DFT-HSE06 gives Fe3Se (space group Cmcm, orthorhombic) a V/N of 15.2 Å^3/atom.
r²SCAN+D3(BJ) gives C24H18NPS (space group P-1, triclinic) (pressurized to 2 GPa) a calculated minimum direct energy gap of 2.954 eV.
WC gives Ta2O5 (space group Pmmn) (+0.5% uniaxial strain along [100]) a calculated minimum direct energy gap of 2.649 eV. In the lab, unstrained Ta2O5 (Amm2) shows a band gap of 4.0 eV (powder, diffuse reflectance).
DFT-r2SCAN gives ScVNO (space group P4/mmm) (on the lattice of LuVNO) a total magnetic moment per atom of 0.00 μB/atom.
DFT-HSE06 predicts that Au2Nb (space group P6/mmm, hexagonal) (-3% biaxial strain parallel to (11-20)) (remark: doubtful) has an average electron speed at the Fermi level of 8.702 10⁵ m/s.
DFT-r2SCAN gives ScGaAl2As4 (space group C2/m) a calculated band-gap energy of 0.00 eV.
rev-vdW-DF2 predicts that Zn2Pd2AgAu2 (space group C2/m, monoclinic) (remark: doubtful: it includes the strain energy of another functional's geometry) has a heat of formation of -0.26 eV atom⁻¹.
PET-OMat-S (machine-learned potential) gives CaSr2BaS4 (space group Cmmm, orthorhombic) (ε_biax = -3% in the (001) plane, all other strains zero) a strain energy of 19.84 meV/atom and a mean in-plane stress (negative in compression) of -4.035 GPa.
vdW-DF-cx predicts that PbCo2La2Ge3Si2 (space group Ima2, orthorhombic) has a N(E) within ~0.4 eV of E_F of 0.394 states/eV per atom.
DFT (LDA) gives Au4Zr (space group I4/m, tetragonal) a N(E) within ~0.2 eV of E_F of 0.389 states/eV per atom.
HSE06@PBE gives ordered ZnS0.5Se0.5 (space group Pmn21, orthorhombic) a calculated band-gap energy of 2.70 eV.
optPBE-vdW gives MgCd3Se4 (space group P21/m) a heat of formation of -0.69 eV atom⁻¹.
DFT (LDA) predicts that InLiGeSe4 (space group I-4, tetragonal) has a calculated minimum direct energy gap of 1.426 eV.
DFT-PBEsol predicts that Ni4Ti3Ge2Si2 (space group Immm, orthorhombic) (-1% biaxial strain parallel to (001)) has a N(E) within ~0.4 eV of E_F of 0.560 states/eV per atom, a strain energy of 3.697 meV/atom and a mean in-plane stress (negative in compression) of -3.896 GPa.
DFT-HSE06 predicts that Sn7Au2Ca (space group I4/mmm, tetragonal) has a V/N of 26.3 Å^3/atom.
SevenNet-0 (machine-learned potential) gives RuCoTi2Si2 (space group R3m, rhombohedral) (remark: doubtful: it relaxed to a cell whose proportions differ from the given one's by over 8%) a V/N of 14.0 Å^3/atom.